Formula  Symmetry  Case  Functional  Remark  Result  experiment
Ti2CN4  Pnma  -  r2SCAN+rVV10  -  E_f -1.10 eV per atom  -
U3N5  Cmcm  -  r2SCAN  -  net magnetic moment μ 0.00 μB per atom  -
LaFe4Al8  I4/mmm  double counting: fixed, kelvin: 600  PBEsol+DMFT at 600 K with a fixed double counting, paramagnetic  -  computed paramagnetic-phase band gap from dynamical mean-field theory 0.0 eV; mass renormalisation factor within DMFT 3.00; linear specific-heat coefficient γ (DMFT, per f.u.) 128.4 mJ/(mol K²); DMFT local moment m_loc on long timescales 1.20 μ_B; DMFT instantaneous local magnetic moment 2.03 μ_B  -
Ga2N  I-42d  -  r2SCAN  -  net magnetic moment μ 0.00 μB per atom  -
Cu3SiTe  P213  -  r2SCAN+rVV10  -  computed energy gap 0.00 eV  -
BiW2O7  P2/c  -  r2SCAN+U  -  computed energy gap 0.00 eV  -
InV5O12  C2/c  -  r2SCAN+U  -  energy by which the lowest altermagnetic ordering is favored over its best non-AM competitor -0.1 meV per magnetic atom  -
V8B  Cmcm  -  r2SCAN  -  maximum local magnetic moment 1.01 μ_B; magnetic polarization J 0.00 T; absolute value of the spin polarization at EF 0.00 %; E(lowest non-FM order) − E(FM) -9 meV per magnetic atom  -
ScIrH3  P4/mbm  -  r2SCAN  the crystal is unstable  decomposition energy per H2 released -0.08 eV per molecule  -
Sr2ZnSiS5  P4/nmm  -  r2SCAN  -  E_f -1.41 eV per atom  -
Li4InO2  R-3m  NM calculation  r2SCAN  -  E_f -1.64 eV per atom  -
MgInZrN3  R3m  -  r2SCAN  -  E_f -0.99 eV per atom  -
CaCo2AlSi2  Cmcm  -  derived from the RPA on the volume (on r2SCAN's orbitals)  -  theoretical density from the RPA equilibrium volume 4.40 g/cm3  -
La4YTi4N10  C2/m  -  the RPA on formation and cohesion (on r2SCAN's orbitals)  from hcp Ti  RPA energy of formation ΔEf -1.19 eV per atom  -
Mn4Ir3Ga  I-4m2  -  r2SCAN  -  maximum local magnetic moment 3.69 μ_B; magnetic polarization J 0.00 T; absolute value of the spin polarization at EF 0.00 %; E(lowest non-FM order) − E(FM) -240 meV per magnetic atom  -
chromium monotelluride  P4_2/mmc  -  r2SCAN  -  atomic volume 30.2 Å^3/atom  CrTe (P63/mmc): volume 21.31 Å³/atom (diffraction)